Calculated properties

Ni₃PdCo(112̄0) in R3m, #160 (3.8 Å film) was studied in PBEsol+DMFT, where its max. long-lived d moment (PM state) equals 1.637 μ_B, its maximum equal-time d-shell moment equals 1.899 μ_B and its quasi-particle mass in units of the bare band mass equals 4.246. BiNbZr₂ in P4/mmm, #123 was studied in HSE03, where its calculated band gap equals 0.0 eV. Nb-site vanadium in fergusonite NbYO₄ (1 in 4) was studied in DFT-HSE06, where its calculated maximum gap around the Fermi energy equals 4.678 eV and its calculated energy of the lowest unoccupied state relative to the highest occupied state equals 4.678 eV. In the lab, undoped NbYO4 (monoclinic fergusonite, C2/c) shows a band gap of 4.56 eV (powder, 300 K, diffuse reflectance). The (100) surface of MgCd2Hg2Se5 in I-4m2 (8.6 Å film) was studied in MACE-MPA-0 (machine-learned potential), where its surface energy σ equals 0.2 J/m^2. Y-site Sr in M'-TaYO₄ in P2/c, #13 (1 in 4) was studied in DFT-PBEsol (remark: doubtful: the moment doesn't fit the electron count, so bands are partly filled on this k-mesh), where its calculated maximum gap around the Fermi energy equals 4.089 eV and its calculated energy of the lowest unoccupied state relative to the highest occupied state equals 0.000 eV. In experiments on TaYO4 (P2/c), the optical gap is 5.1 eV (at an unstated temperature, from absorption and luminescence, on a powder). Within optB88-vdW, Ca-site Zr in RhCaGe₃ in I4mm, #107 (1 in 5) is found to have a density of states N(E) averaged over approximately EF ± 0.4 eV of 0.327 states/eV per atom. Within DFT-r2SCAN, Sb-site Si in NiRhMg₂Sb₂ in C2/c, #15 (1 in 8) is found to have a substitution energy of 0.2 eV. Within DFT-PBEsol, PtZrSnSTe₄Se in Cm, #8 is found to have a calculated band gap of 0.0 eV. Within DFT-PBEsol, a neutral Ag vacancy in Nb4AgSnC2 in P-6m2 (32-atom cell) is found to have a density of states N(E) averaged over approximately EF ± 0.4 eV of 0.560 states/eV per atom. Sc-site Ca in CdSc₂Se₄ in I4₁/amd, #141 (1 in 8) was studied in MS0 (remark: doubtful: it includes the strain energy of another functional's geometry), where its substitution energy equals 1.6 eV. Within PET-OMAD-S+D3(BJ) (machine-learned potential), Cu2CdGeS3Te in Cm is found to have a GH of 23.52 GPa, a Young's modulus (Voigt–Reuss–Hill average) of 63.82 GPa, a polycrystalline Poisson's ratio ν (Hill average) of 0.357, a speed of sound (longitudinal, polycrystalline) of 4.413 km s⁻¹, a transverse elastic wave velocity in the polycrystal of 2.082 km s⁻¹ and a Debye temperature from elastic constants of 254.9 K. Si-site Sb (4-fold site) in AgPd₄La₂Si₃ in P4̄m2, #115 (1 in 12) was studied in BEEF-vdW, where its substitution energy equals -0.7 eV. Within PET-OMat-S (machine-learned potential), CdRh4Zn2Ge in P4/mmm is found to have an average volume per atom of 15 Å³/atom. Within DFT-PBEsol, AlCr₄(110) in I4/m, #87 (4.5 Å film) (remark: doubtful) is found to have a surface energy σ of 3.8 J/m^2. Within DFT-PBEsol, a neutral Au vacancy (site 2 of 2) in Mg2Sc2Au2AgZn in P-4m2 (32-atom cell, from the pure elements) is found to have an E_f of 2.3 eV. Within DFT-r2SCAN, Pt₂Co₃Fe₂ in C2/m, #12 (remark: doubtful: it relaxed to a cell whose proportions differ from the given one's by over 8%) is found to have an average volume per atom of 13 Å³/atom.